Computed values

- WMoS2Se2 [Cm], sheet, 2 layers: HSE06@PBE (remark: doubtful) EA 3.70 eV
- TiNbC2 [R-3m, rhombohedral]: PBE D(E) averaged from about 0.2 eV below to about 0.2 eV above EF 0.311 states/eV per atom, average band velocity magnitude at EF 6.234 10⁵ m/s
- GST124 [R3m, rhombohedral], 2D sheet, 2 layers thick: LDA (remark: doubtful) vacuum work function 5.38 eV
- CuNiS2 [P3m1]: r²SCAN D(E) averaged from about 0.4 eV below to about 0.4 eV above EF 0.501 states/eV per atom
- AlVSe2S2 [Pm, monoclinic]: PBE+D3(BJ) average interlayer spacing 5.752 Å
- scandium tantalate [I-4m2, tetragonal], N_O center (next to 1 Sc and 2 Ta), substitution level 1/20: PBEsol unit cell dimension a 3.935 Å, unit cell dimension c 10.17 Å, average of the 3 shortest interatomic distances from the doping site 2.110 Å, relative variation of the volume per atom 0.526 %
- TiCrP (10-10) surface [P-62m, hexagonal], film 16.6 angstroms in thickness: PBE (remark: doubtful) average nearest-neighbour interatomic distance 2.397 Å, geometric slab thickness excluding atomic radii 15.26 Å, shortest interatomic distance 2.275 Å
- GaAlO3 [R-3, rhombohedral]: HSE06@PBE calculated electronic band gap 5.88 eV; vs expt.: GaAlO3 (alloy, R-3c): band gap 6.45 eV (film, XPS energy-loss onset)
- InAlSb2 [R3m]: LDA unit cell dimension a 4.449 Å, unit cell dimension c 21.79 Å
- FeCoMnNi [P4mm], (110) surface, 8.2 Å film: PBE magnetic moment per atom 2.20 μB per atom
- platinum diselenide, Bi_Pt center in a sheet, Bi doping level: 8.33%: LDA vacuum work function 5.23 eV
- LaCuSb2 [P4/nmm, tetragonal], neutral Cu_Sb center (4-fold site), 32-site supercell, all Δμ = 0 relative to the elemental phases: AM05 (remark: doubtful: it includes the strain energy of another functional's geometry) defect formation energy 2.12 eV
- CuPt-ordered InAlP2 [R3m, rhombohedral], Mg_In center, substitution level 1/7: AM05 (remark: doubtful: it includes the strain energy of another functional's geometry) substitution energy 0.35 eV
- Sb3AlGa2P2As4 [Cm]: MACE-MPA-0 (machine-learned potential) polycrystalline transverse sound velocity 2.049 km s⁻¹, θD from the mean sound velocity 234.6 K
- silicon (001) surface, 9.5 Å layer with hydrogen surface passivation: WC valence band maximum below the vacuum level 5.06 eV
- zirconium carbide, film, in (001) orientation,, with a thickness of about 9 Å: PBE D(E) averaged from about 0.2 eV below to about 0.2 eV above EF 0.158 states/eV per atom
- Zr3TeS2 [R32, rhombohedral]: PET-MAD-S 1.6 (machine-learned potential) VRH shear modulus G 77.27 GPa, VRH Young's modulus 190.4 GPa, highest Γ-point phonon frequency of the simulation cell 296.9 cm^-1, energy of mixing ΔE_mix (reference states: ZrTe and ZrS, both in space group P-6m2) 124.2 meV atom⁻¹
- Ti2CoNiSi8 [Cmmm, orthorhombic], neutral Si_i center, 24-site supercell, all Δμ = 0 relative to the elemental phases: rev-vdW-DF2 (remark: doubtful: it includes the strain energy of another functional's geometry) defect formation energy 0.00 eV
- Sn3PbS4 [Pm-3m]: SevenNet-0 (machine-learned potential) (remark: doubtful: the cell and its end members may not have kept one structure) energy of mixing ΔE_mix (reference states: PbS and SnS, both in space group Fm-3m) 1.112 meV atom⁻¹
- CdZnO2 [R3m, rhombohedral], P_O center (next to 1 Cd and 3 Zn), P doping level: 25%: r²SCAN (remark: doubtful) net spin magnetisation per cell 0.221 μ_B, maximum local spin moment 0.099 μ_B
- Sn2STe [Cm]: PBEsol formation energy from the elements -0.36 eV/atom
- ZnSiO3 [R32], Ga substituting for Si, 1 in 8: LDA (remark: doubtful) net spin magnetisation per cell 0.258 μ_B, maximum local spin moment 0.022 μ_B
- manganese (001) surface [Fm-3m, cubic], film 14.0 angstroms in thickness: PBEsol (remark: doubtful) E_surf 4.11 J/m²
- CuPt-ordered InGaP2 [R3m, rhombohedral], Zn_In center, substitution level 1/7: PBEsol calculated max. energy gap near EF 0.594 eV, calculated energy separation between the highest filled and lowest empty states 0.000 eV; vs expt.: undoped InGaP2 (CuPt-ordered, R3m): band gap 1.8 eV (298 K, approximate, spontaneously ordered sample)